{"formula": "L12 tantalum trialuminide", "xc": "DFT (PBE)", "volume [Å3/atom]": 16, "measured": "TaAl3 (I4/mmm): volume = 15.75 Å³/atom (293 K, diffraction)"}
{"formula": "InGaTe2", "sg": "I222", "case": "+2.25% uniaxial strain along [100]", "xc": "BLYP", "remark": "doubtful: differences from other cells or methods may come from unequal k-meshes, smearings or other settings", "computed energy band gap [eV]": 0.0}
{"formula": "ordered MnPS1.5Se1.5", "sg": "R3", "case": "+3% biaxial strain parallel to (0001)", "xc": "rev-vdW-DF2", "net magnetization [μB per atom]": 0.0}
{"formula": "hafnium niobium nitride HfNb7N8", "sg": "Cmmm", "xc": "r2SCAN meta-GGA", "volume [Å3/atom]": 11}